Computed values

β-MoB (Cmcm), no spin | r2SCAN meta-GGA | atomic volume: 10.3 A^3/atom; vs expt.: MoB (I41/amd): volume = 10.23 Å³/atom (diffraction)
Lu4O5 (I4cm) | r2SCAN meta-GGA (remark: the magnetic order is undecided) | net magnetic moment μ: 0.11 Bohr magnetons per atom
Al5PSr3 (P-62m) | r2SCAN meta-GGA | atomic volume: 25.0 A^3/atom
BiVO4 (P6222) | r2SCAN meta-GGA | atomic volume: 16.9 A^3/atom; vs expt.: BiVO4 (Pbcn): volume = 13.46 Å³/atom (diffraction)